According to PET-OMAD-S (machine-learned potential), BiCs₂I₆In (Fm3̄m) (-1.5% equibiaxial strain in (111)) has a mean atomic volume of 47.4 Å³ per atom. According to DFT-LDA, hcp Cu has a mean atomic volume of 11.0 Å³ per atom. Experiment gives Cu (Fm-3m) a volume of 11.50 Å³/atom (diffraction). According to HSEsol, Mn2Co3NiAu2N (Fmm2) (-1.5% biaxial strain in the (001) plane) has a maximum local spin moment of 3.608 Bohr magnetons. According to r2SCAN meta-GGA, CdO (F4̄3m) has a G_Hill of 15.74 GPa, an aggregate Young's modulus Y (VRH) of 45.04 GPa, a relative energy vs. the wurtzite polymorph of 14.47 meV atom⁻¹ and a VRH Poisson's ratio of 0.430. According to MACE-MPA-0 (machine-learned potential), InNi₂PdSb (P3m1) has a K0 of 111 GPa. According to DFT (PBEsol), Fe₂MnPd (Fm3̄m) (under 15 GPa) (remark: doubtful) has a magnetization M of 1.79 μB/atom. According to WC, CoGe₂Ni₃ (P4mm) (+1.6% equibiaxial strain in (001)) has an electronic DOS in a window of about ±0.2 eV centered on the Fermi energy of 0.720 states/eV per atom. At the r2SCAN+D3(BJ) level, C₅H₅ClIAs (P2₁/m) shows a unit cell dimension a of 7.452 Å, a cell length b of 6.590 Å, a c of 8.883 Å, a calculated density of 2.316 g/cm^3, an average distance from each atom to its closest neighbor of 1.300 Å and a cell angle beta (conventional cell) of 96.32 degrees. At the r2SCAN meta-GGA level, pyrite-type SnO2 (Pa-3) (+2.25% shear strain between [110] and [001]) shows a total energy per atom referenced to zero strain of 2.206 meV atom⁻¹ and a τ of 2.756 GPa. According to PET-OMAD-S (machine-learned potential), ZrVMo2N4 (P2/m) (P2/m order with 67% unlike pairs) has a configurational energy relative to the ordered P2/m structure containing 44% unlike pairs of -9.043 meV atom⁻¹. According to WC, Al has an electronic DOS in a window of about ±0.2 eV centered on the Fermi energy of 0.412 states/eV per atom, an average electron speed at the Fermi level of 14.30 10⁵ m/s, a G_Hill of 29.98 GPa, an aggregate Young's modulus Y (VRH) of 79.99 GPa, a relative energy E_rel (reference: Pm3̄n structure) of -77.90 meV atom⁻¹ and a VRH Poisson's ratio of 0.334. Experimentally, it has a shear modulus of 25 GPa (approximate), a Young's modulus of 69 GPa (wire) and a Poisson's ratio of 0.34. According to r2SCAN meta-GGA, ordered AlP₀.₄As₀.₆ (I4̄m2) has a ΔHf of -0.67 eV atom⁻¹. According to MACE-MPA-0 (machine-learned potential), ScTaNi4Ga2 (P-6m2) has a ΔHf of -0.50 eV atom⁻¹. According to PBEsol+DMFT, VPbO2 (R-3m) has a maximum long-time d-shell magnetic moment in the paramagnetic phase of 1.957 Bohr magnetons and a highest instantaneous on-site magnetic moment of the d electrons of 2.165 Bohr magnetons. According to DFT (PBEsol), Cl₃RbSr (R3̄) has a ΔHf of -2.31 eV atom⁻¹. According to r2SCAN meta-GGA, an atomically thin sheet of Sb₃ScSe₄Te₂ has a hole eff. mass (directional harmonic avg.) of 0.665 m_0. At the optPBE-vdW level, ordered MgSe₀.₂₅S₀.₂₅Te₀.₅ (Aem2) shows a ΔHf of -1.19 eV atom⁻¹. At the SevenNet-0 (machine-learned potential) level, AuF₅Pb (P1̄) (remark: doubtful: it relaxed to a cell whose proportions differ from the given one's by over 8%) shows a lowest zone-centre optic mode frequency (negative when imaginary) of 43.94 cm^-1. At the HSE06 hybrid DFT level, Co₄In₃Mn (R3̄m) ((0001)-plane biaxial strain: +1.5%, cell clamped out of plane) shows a magnetization M of 1.28 μB/atom. At the r2SCAN meta-GGA level, MoGaO2 (R-3m) shows a ΔHf of -1.46 eV atom⁻¹. According to DFT (PBEsol), Ga5Al2P4Sb3 (R3m) (+1.2% biaxial strain in the (10-10) plane) has a mean atomic volume of 24.1 Å³ per atom. At the TPSSh level, Rb2CdGeTe4 (I-42m) shows a calculated electronic band gap of 1.29 eV. According to SevenNet-l3i5 (machine-learned potential), AlHf₂V (P4/mmm) has a lowest zone-centre optic mode frequency (negative when imaginary) of 73.55 cm^-1. At the M06-SX level, ordered PdSe₀.₅S₁.₅ (P2₁) ((001)-plane biaxial strain: -2.4%, cell clamped out of plane) shows a calculated direct band gap of 2.010 eV.